r²SCAN run on Ba4I7Cl (Pm, monoclinic) finished: volume = 41.3 Å³/atom
PET-MAD-S 1.6 (machine-learned potential) run on Cu3Sn (Pmmn, orthorhombic) finished: volume = 14.0 Å³/atom [experiment: volume = 14.05 Å³/atom (diffraction)]